Benchmark for murchisite (Cr5S6)

### Density
| source | value | notes |
|---|---|---|
| r2SCAN | 4.11 g/cm³ | calculated |
| lab | 4.26 g/cm³ | trigonal |

### Volume
| source | value | notes |
|---|---|---|
| r2SCAN | 16.62 Å³/atom | calculated |
| lab | 16.21 Å³/atom | diffraction |

### Net moment
| source | value | notes |
|---|---|---|
| r2SCAN | 0.309 μB/atom | calculated |
| lab | 0.05 μB | saturation moment per atom, ordered NiAs type, maximum value, in ferrimagnetic state above 158 K |